rock-salt hafnium nitride (#225), +3.6% shear, axes [110] and [001] by DFT (r2SCAN) (remark: without LO-TO splitting) -> top optical phonon 496 cm-1
ordered Hf<sub>0.25</sub>Zr<sub>0.75</sub>Ga (#8) by r2SCAN+SOC -> energy of formation -0.7 eV/atom
Ti<sub>6</sub>SnTe<sub>2</sub> (#189) by WC -> density of states within about 0.2 eV of the Fermi level 1.228 states/eV per atom, spin polarisation near the Fermi level 18.26 %, largest spin moment on one atom 0.257 μB
L10 NiFe (P4/mmm) by DFT (r2SCAN) (remark: without LO-TO splitting) -> top optical phonon 308 cm-1
Cu2GaBiO6 (R3) by DFT (LDA) (remark: doubtful: it includes the strain energy of another functional's geometry) -> energy of formation -1.3 eV/atom
YScAg2S4 (Cmm2) by TASK -> mean electron mass 0.87 m_e
ScAgF4 (P4/mmm) by hybrid DFT (HSE06) -> computed band gap 4.7 eV
SrBi2O4 (C2/m), +2% uniaxial strain along [001], other dimensions held by HSE06+D3(BJ) -> computed band gap 3.8 eV
MoAu<sub>6</sub>Al (#123) by hybrid DFT (HSE06) (remark: not the ground state) -> computed band gap 0.0 eV
ordered GaSe<sub>0.5</sub>S<sub>0.5</sub> (#1) by r2SCAN+D3(BJ) -> density 4.494 g/cm³, mean distance to the nearest neighbour 2.364 Å, lattice constant a 6.364 Å, lattice constant b 6.364 Å, lattice constant c 8.189 Å, mean distance from S to its 3 nearest neighbours 2.338 Å
ordered Ba<sub>0.75</sub>Ca<sub>0.25</sub>Te (#65), under biaxial strain of +2% in the (001) plane by DFT-PBEsol -> energy relative to the unstrained cell 5.853 meV/atom, mean in-plane stress, positive in tension 1.164 GPa
ScGaAl<sub>2</sub>N<sub>4</sub> (#65), +2.4% strain applied along the [100] axis by DFT (r2SCAN) -> volume 10 Å³/atom
Zr<sub>5</sub>RuAl<sub>4</sub> (#123) by HSEsol -> density of states within about 0.2 eV of the Fermi level 0.554 states/eV per atom
Mg<sub>3</sub>Zn<sub>3</sub>SSe<sub>2</sub>Te<sub>3</sub> (#6) by PBEsol+D3(BJ) (remark: doubtful: it includes the strain energy of another functional's geometry) -> energy of mixing from Zn6SSe2Te3 and Mg6SSe2Te3 in the Pm structure 17.31 meV/atom
LaZnGaAl<sub>2</sub> (#44) by MS2 -> density of states within about 0.2 eV of the Fermi level 0.277 states/eV per atom
ScHfAu<sub>4</sub> (#123) by PET-MAD-S 1.6 (machine-learned potential) (remark: without LO-TO splitting) -> top optical phonon 217 cm-1
Fe<sub>2</sub>CoIr<sub>6</sub> (#162) by hybrid DFT (HSE06) -> net moment 1.0 μB/atom
Mg<sub>3</sub>HfPd<sub>4</sub> (#123) by PET-OMat-S (machine-learned potential) -> shear modulus (Hill average) 20.67 GPa, Young's modulus (Hill average) 57.77 GPa, elastic constant C11 97.50 GPa, elastic constant C12 91.12 GPa, elastic constant C13 90.94 GPa, elastic constant C33 101.9 GPa
Pb<sub>4</sub>Cd<sub>2</sub>S<sub>3</sub>Se<sub>3</sub> (#12) by GW (G0W0@r2SCAN) -> computed smallest direct gap 1.222 eV
ordered Mo<sub>0.5</sub>W<sub>1.5</sub>Ta (#164) by hybrid DFT (HSE06) (remark: doubtful: it includes the strain energy of another functional's geometry) -> energy of formation -0.1 eV/atom
KZnAs (#187) by DFT (LDA) -> energy of formation -0.4 eV/atom
TaMoW<sub>3</sub> (#107) by hybrid DFT (HSE06) (remark: doubtful: it includes the strain energy of another functional's geometry) -> energy of formation -0.1 eV/atom
zinc-blende cadmium selenide (#216), -0.8% strain applied along the [111] axis by PET-OMat-S (machine-learned potential) -> energy relative to the unstrained cell 0.321 meV/atom, uniaxial stress, positive in tension -0.434 GPa
Ga2SbTeSe3 (Cm) by PET-MAD-S 1.6 (machine-learned potential) -> highest zone-centre vibration of the computed cell 270.0 cm⁻¹
Ac<sub>2</sub>NOCl (#156) by hybrid DFT (HSE06) -> computed band gap 2.7 eV
BeCdZn<sub>2</sub>S<sub>4</sub> (#121) by B3LYP+SOC -> computed band gap 3.6 eV
anti-B-sesquioxide-type magnesium nitride by HSEsol -> computed band gap 2.8 eV; vs lab value: Mg3N2 (Ia-3): band gap = 2.8 eV
K<sub>2</sub>PbZrTe<sub>4</sub> (#10) by DFT (r2SCAN) (remark: without LO-TO splitting) -> top optical phonon 165 cm-1
NaLiZnSeS (#8) by LDA+U -> computed band gap 1.6 eV
Fe2Pd2Al (R-3m) by DFT-PBEsol -> density of states within about 0.2 eV of the Fermi level 0.820 states/eV per atom, spin polarisation near the Fermi level -53.70 %, shear modulus (Hill average) 49.84 GPa, Young's modulus (Hill average) 136.6 GPa, elastic constant C11 294.1 GPa, elastic constant C12 152.4 GPa
In2Al3PAs4 (I-4m2), at 6 GPa by PBEsol+D3(BJ) -> volume 22 Å³/atom
KLi5Bi2 (P3m1) by hybrid DFT (HSE06) -> density 3.917 g/cm³, mean distance to the nearest neighbour 2.838 Å, lattice constant a 4.825 Å, lattice constant c 10.34 Å, mean distance from the K site to its 11 nearest neighbours 3.724 Å